First-principles data

A Ni substitutional on Si (Ni<sub>Si</sub>) in La<sub>4</sub>Si<sub>2</sub>Sb (I-42d) (site fraction 1/8) was studied in SevenNet-0 (machine-learned potential), where its substitution energy equals 1.42 eV.
Within DFT-PBEsol, D024 Pt<sub>3</sub>Zr(0001) (P6<sub>3</sub>/mmc) (6.9 Å slab) is found to have a surface energy σ of 2.11 J m⁻².
Within hybrid DFT (HSE06), the (010) surface of Ca2Pd2Ge (C2/c) (11.2 Å film) is found to have a N(E) within ~0.2 eV of E<sub>F</sub> of 0.397 states/eV per atom.
Al<sub>3</sub>Ga<sub>2</sub>As<sub>3</sub>Sb<sub>2</sub> (I-4m2) was studied in PET-MAD-S 1.6 (machine-learned potential), where its min. optical phonon freq. at Γ (imag. as negative) equals 55.03 cm⁻¹.
Within DFT-PBEsol, Co<sub>3</sub>Hf<sub>2</sub>Si<sub>4</sub>(001) (P2<sub>1</sub>/c) (4.8 Å slab) is found to have a surface energy σ of 2.50 J m⁻².
Within PBEsol+DMFT, neutral antisite Cr on the Ti sublattice (Cr<sub>Ti</sub>) (site 4 of 4) in Cr<sub>2</sub>Ti<sub>4</sub>C<sub>3</sub>N<sub>3</sub> (P3m1) (48 atoms/cell) is found to have a maximum PM-phase persistent d-shell moment of 2.450 μB and a largest unscreened (instantaneous) d-shell local moment of 2.798 μB.
Within DFT (r2SCAN), BiTi<sub>4</sub>N<sub>2</sub>S (P-6m2) is found to have a computed E<sub>g</sub> of 0.00 eV.
A neutral Pt-on-Se antisite in PtSeTe (P21/m) (24-atom cell) was studied in DFT-PBEsol, where its N(E) within ~0.4 eV of E<sub>F</sub> equals 0.302 states/eV per atom.
Within DFT (r2SCAN), a neutral N vacancy (V<sub>N</sub>) (site 2 of 4) in ordered In<sub>0.5</sub>Ga<sub>0.5</sub>N (Cc) (32-atom supercell, referenced to the pure elements) is found to have an energy of formation of 3.11 eV.
Measurements on Fe6MgGe6 (P6/mmm) find an ordered moment of 1.59 μB (for Fe, powder neutron diffraction). Within hybrid DFT (HSE06), Fe<sub>6</sub>MgGe<sub>6</sub> (P6/mmm) is found to have a N(E) within ~0.4 eV of E<sub>F</sub> of 0.353 states/eV per atom, a spin polarisation near the Fermi level of -30.16 % and a largest atomic spin magnetic moment of 2.830 μB.
A neutral O vacancy (V<sub>O</sub>) (site 6 of 6) in Sr<sub>2</sub>H<sub>3</sub>B<sub>5</sub>O<sub>11</sub> (C2) (42-atom supercell, referenced to the pure elements) was studied in revTPSS (remark: doubtful: it includes the strain energy of another functional's geometry), where its energy of formation equals 5.93 eV.
A Bi substitutional on Ga (Bi<sub>Ga</sub>) in alpha-gallium(III) oxide (site fraction 1/16) was studied in DFT (r2SCAN), where its substitution energy equals 4.13 eV.
BiInS<sub>2</sub>(010) (C2/m) (3.7 Å slab) was studied in r2SCAN+SOC (remark: doubtful: it includes the strain energy of another functional's geometry), where its surface energy σ equals 0.23 J m⁻².
Within DFT-PBEsol, As substituting for S in CrAg3S4 (I-42m) (1 in 16) is found to have a substitution energy of 1.38 eV.
Within DFT (r2SCAN), Ag<sub>2</sub>CoSc<sub>3</sub>(010) (Cmmm) (20.5 Å slab) is found to have an electron work function of 3.43 eV.
Within DFT (r2SCAN), a neutral Bi vacancy (V<sub>Bi</sub>) in Bi<sub>2</sub>CuPd<sub>9</sub> (P4/mmm) (24 atoms/cell) is found to have a N(E) within ~0.4 eV of E<sub>F</sub> of 0.824 states/eV per atom.
Within PET-OMat-S (machine-learned potential), Ga<sub>3</sub>V<sub>4</sub>Ta<sub>4</sub>Ge (P2/m) is found to have a polycrystalline transverse sound velocity of 2.860 km s⁻¹ and a θ<sub>D</sub> from elastic constants of 381.9 K.
Within DFT (r2SCAN), a Ge substitutional on C (Ge<sub>C</sub>) (site 1 of 2) in InTa<sub>4</sub>C<sub>3</sub> (P6<sub>3</sub>/mmc) (16.7% Ge doping) is found to have an a-axis length of 3.166 Å, a unit-cell parameter c of 26.14 Å, a mean distance between the dopant and its 6 nearest neighbours of 2.782 Å and an atomic volume change ΔΩ/Ω<sub>0</sub> of 6.129 %.
Within hybrid DFT (HSE06), Zn2Al3GaSe8 (R-3m) is found to have a formation enthalpy of -0.88 eV/atom.
Neutral antisite Mg on the P sublattice (Mg<sub>P</sub>) (6-fold site) in Mn<sub>6</sub>MgP<sub>4</sub> (P-6m2) (33 atoms/cell) was studied in r2SCAN+rVV10, where its N(E) within ~0.4 eV of E<sub>F</sub> equals 0.479 states/eV per atom, its spin polarisation near the Fermi level equals -7.09 %, its net spin magnetic moment per cell equals 43.15 μB and its largest atomic spin magnetic moment equals 2.969 μB.
Within HISS, a vanadium substitutional on Cd (site 3 of 3) in ordered Mg<sub>0.125</sub>Cd<sub>0.875</sub>Te (I-42m) (site fraction 1/14) is found to have a computed widest DOS gap near the Fermi level E<sub>F</sub> of 1.811 eV, a computed E<sub>gap</sub> (HOMO-LUMO) of 1.811 eV, a net spin magnetic moment per cell of 3 μB and a largest atomic spin magnetic moment of 2.735 μB.
NaVF4 (P21/c) was studied in hybrid DFT (HSE06), where its atomic volume equals 13.2 Å^3/atom.
A Cd substitutional on Pd (Cd<sub>Pd</sub>) (next to 2 Ga, 2 Ge and 7 Pd) in GaPd<sub>8</sub>Ge<sub>2</sub> (Immm) (6.25% Cd doping) was studied in DFT-PBEsol, where its N(E) within ~0.4 eV of E<sub>F</sub> equals 0.320 states/eV per atom.
A neutral Mg vacancy (next to 3 S and 1 Se) in Mg2Zn3S4Se (Cm) (30-atom cell, from the pure elements) was studied in WC (remark: doubtful: it includes the strain energy of another functional's geometry), where its energy of formation equals 5.54 eV.
ordered GaP<sub>0.2</sub>Sb<sub>0.8</sub>(010) (Imm2) (10.6 Å slab) was studied in DFT-PBEsol, where its surface energy σ equals 0.61 J m⁻².
RuCr<sub>4</sub> (I4/m) was studied in DFT (r2SCAN), where its a-axis length equals 6.426 Å, its unit-cell parameter c equals 2.849 Å, its mass density equals 8.724 g/cm3, its average nearest-neighbor distance ⟨d<sub>NN</sub>⟩ equals 2.459 Å and its mean bond length at the Ru site for 14-fold coordination equals 2.664 Å.
PtNi<sub>3</sub>Si<sub>4</sub> (Pm) was studied in DFT (r2SCAN), where its polycrystalline transverse sound velocity equals 3.387 km s⁻¹ and its θ<sub>D</sub> from elastic constants equals 481.7 K.
A thin (110)-oriented layer of PdPtTe<sub>4</sub> (with a thickness of about 12 Å, orientation given in the ordered crystal's own axes) was studied in DFT-PBEsol, where its a-axis length equals 7.002 Å, its lattice constant b equals 10.99 Å, its average nearest-neighbor distance ⟨d<sub>NN</sub>⟩ equals 2.615 Å and its z<sub>max</sub> − z<sub>min</sub> of the atomic positions equals 11.14 Å.
Within DFT (r2SCAN), a neutral Al self-interstitial (Al<sub>i</sub>) in Al<sub>2</sub>GaY<sub>8</sub> (P-1) (33-atom supercell, referenced to the pure elements) is found to have an energy of formation of -0.07 eV.
Within hybrid DFT (HSE06), a Ge substitutional on Si (Ge<sub>Si</sub>) in Pd<sub>2</sub>ZrSi<sub>2</sub> (I4/mmm) (site fraction 1/10) is found to have a N(E) within ~0.4 eV of E<sub>F</sub> of 0.387 states/eV per atom.
A Ni substitutional on Nb (Ni<sub>Nb</sub>) in A15 Nb<sub>3</sub>Si (Pm-3n) (site fraction 1/24) was studied in DFT (LDA) (remark: doubtful: it includes the strain energy of another functional's geometry), where its substitution energy equals -0.08 eV.
A neutral Sb vacancy (V<sub>Sb</sub>) (5-fold site) in RhIrLaSb<sub>2</sub> (P4/nmm) (30-atom supercell, referenced to the pure elements) was studied in DFT (r2SCAN), where its energy of formation equals 4.23 eV.